Simulation summary

BLYP gives a (010)-oriented TiVO₄ surface (No. 65) (6.5 Å film) (remark: doubtful: so small a gap may close between the k-points) a calculated band gap of 0.02 eV. DFT (PBE) gives a 2D slab of BiSbTe₃ (No. 160) (2 layers) a calculated band gap of 0.51 eV. DFT-LDA gives Zr₄Co₄BiSb₃ (No. 215) a calculated band gap of 1.04 eV. r2SCAN meta-GGA predicts that Ca₃Ag (No. 221) has a calculated band gap of 0.00 eV. DFT (PBE) gives a 2D slab of 2H-WSSe (1 layer) a calculated band gap of 1.81 eV. As measured, WSSe (P3m1) has an optical gap of 1.9 eV (film, 1 layer, 0 K, photoluminescence). DFT (PBEsol) predicts that a (101̄0)-oriented In₃Al₃SbP₂As₃ surface (No. 157) (12.4 Å film) has a calculated band gap of 1.08 eV. HSE06@PBE gives a 2D slab of orthorhombic silicon phosphide (No. 36) (1 layer) a calculated band gap of 2.57 eV. In experiments on bulk SiP (Cmc21), the band gap is 1.71 eV. r2SCAN meta-GGA predicts that a slab model of the (112̄0) surface of ordered In₀.₅Al₀.₅P (about 8 Å thick ({110} on the underlying cubic axes), with Sb for the outermost P) has a calculated band gap of 1.61 eV.